{"compound": "tetragonal HfO6ScTa", "space_group": "P4_2nm", "system": "+3% [100] uniaxial strain", "method": "MACE-MPA-0+D3(BJ) (machine-learned potential)", "volume [Å³/atom]": 12}
{"compound": "MgScIrPt", "space_group": "F-43m", "method": "PBEsol", "volume [Å³/atom]": 16}
{"compound": "monoclinic AgSSb", "space_group": "C2/m", "method": "PBEsol", "volume [Å³/atom]": 23}
{"compound": "zinc-blende BeS", "space_group": "F-43m", "system": "+2% biaxial strain in the (111) plane", "method": "r2SCAN+D3(BJ)", "volume [Å³/atom]": 15}
{"compound": "tetragonal CoMn", "space_group": "P4/mmm", "method": "SOGGA", "volume [Å³/atom]": 10}
{"compound": "tetragonal Ru5Si4Ta", "space_group": "P4/mmm", "system": "+1.5% biaxial strain parallel to (110)", "method": "r2SCAN", "volume [Å³/atom]": 13}
{"compound": "HfRuIrGa", "space_group": "F-43m", "method": "LDA", "volume [Å³/atom]": 15}
{"compound": "tetragonal ordered Sn0.25Ge0.125Si0.625", "space_group": "P-42m", "method": "PET-MAD-S 1.6 (machine-learned potential)", "volume [Å³/atom]": 24}
{"compound": "orthorhombic B2Fe", "space_group": "Pnma", "system": "under an applied pressure of 15 GPa", "method": "r2SCAN", "volume [Å³/atom]": 7, "experimental value": "B2Fe (P6/mmm) at ambient pressure: volume 8.12 Å³/atom (diffraction)"}
{"compound": "monoclinic S2SeSr6Te3", "space_group": "C2", "method": "r2SCAN", "volume [Å³/atom]": 33}
{"compound": "tetragonal Ga2S4Zn", "space_group": "P-42m", "method": "LDA", "volume [Å³/atom]": 20}
{"compound": "monoclinic C3Si2", "space_group": "C2/m", "method": "rev-vdW-DF2", "volume [Å³/atom]": 10}
{"compound": "tetragonal AlC2Hf", "space_group": "P4/mmm", "system": "+2.4% [001] uniaxial strain", "method": "HSE06", "volume [Å³/atom]": 12}
{"compound": "orthorhombic MoTa3", "space_group": "Cmmm", "method": "r2SCAN", "volume [Å³/atom]": 17}
{"compound": "tetragonal Au3PdSc2", "space_group": "P4mm", "method": "r2SCAN", "volume [Å³/atom]": 18}
{"compound": "anti-ReO3 Cu3N", "system": "+1.6% biaxial strain parallel to (110)", "method": "MS2", "volume [Å³/atom]": 14, "experimental value": "unstrained Cu3N (Pm-3m): volume 13.87 Å³/atom (diffraction)"}
{"compound": "tetragonal CSi5Ti8", "space_group": "I-4", "method": "HSE06", "volume [Å³/atom]": 15}
{"compound": "tetragonal AsGa", "space_group": "P4_2/mnm", "method": "PBEsol0+SOC", "volume [Å³/atom]": 23, "experimental value": "AsGa (F-43m): volume 22.59 Å³/atom (diffraction)"}
{"compound": "cubic Cu7In", "space_group": "Fm-3m", "method": "vdW-DF-C09", "volume [Å³/atom]": 13}
{"compound": "orthorhombic tridymite (O2Si)", "space_group": "C222_1", "system": "-1% [001] uniaxial strain", "method": "HSE06", "volume [Å³/atom]": 15, "experimental value": "unstrained O2Si (C2221): volume 15.08 Å³/atom (diffraction)"}
{"compound": "hexagonal AsKNaRb", "space_group": "P6_3mc", "method": "BLYP", "volume [Å³/atom]": 38}
{"compound": "rhombohedral BaCuSnZn", "space_group": "R3m", "method": "r2SCAN+SOC", "volume [Å³/atom]": 26}
{"compound": "orthorhombic Ga2InSrZn", "space_group": "Imm2", "method": "rSCAN", "volume [Å³/atom]": 22}
{"compound": "MgPtCuPb", "space_group": "F-43m", "method": "PET-OMAD-S (machine-learned potential)", "volume [Å³/atom]": 17}
{"compound": "rhombohedral KNbO2", "space_group": "R3m", "method": "r2SCAN", "volume [Å³/atom]": 13}
{"compound": "tetragonal Au2Si2Y", "space_group": "I4/mmm", "method": "PET-OMat-S (machine-learned potential)", "volume [Å³/atom]": 19}
{"compound": "SrCaZnAs2", "space_group": "Cmc21", "method": "PBEsol", "volume [Å³/atom]": 24}
{"compound": "rhombohedral CN2Zn", "space_group": "R-3m", "method": "r2SCAN+rVV10", "volume [Å³/atom]": 10, "experimental value": "CN2Zn (I-42d): volume 13.16 Å³/atom (293 K, diffraction)"}
{"compound": "tetragonal AgAl2Cu", "space_group": "I-4m2", "method": "PBEsol", "volume [Å³/atom]": 15}
{"compound": "D019 YMg3", "space_group": "P63/mmc", "method": "r2SCAN", "volume [Å³/atom]": 25}
{"compound": "tetragonal As2In7P2Sb3", "space_group": "I-4m2", "method": "PBEsol", "volume [Å³/atom]": 30}
{"compound": "hexagonal InLaO3", "space_group": "P6_3/mmc", "system": "under an applied pressure of 8 GPa", "method": "r2SCAN", "volume [Å³/atom]": 15, "experimental value": "InLaO3 (Pnma) at ambient pressure: volume 13.97 Å³/atom (295 K, diffraction)"}